Simulation summary

| formula | space group | system | measured | functional | result |
|---|---|---|---|---|---|
| Ge₂N₂O | Cmc2₁ | - | volume 13.68 Å³/atom (diffraction) | HSE | volume per atom 13.9 A^3/atom |
| HfVSnS6 | P3m1 | spins ferromagnetic | - | mTASK | largest atomic spin magnetic moment 1.821 Bohr magnetons |